V3O5 (C2/c): theory against experiment

Volume: calculated: r2SCAN+U 12.13 Å³/atom | experiment: 10.17 Å³/atom (diffraction)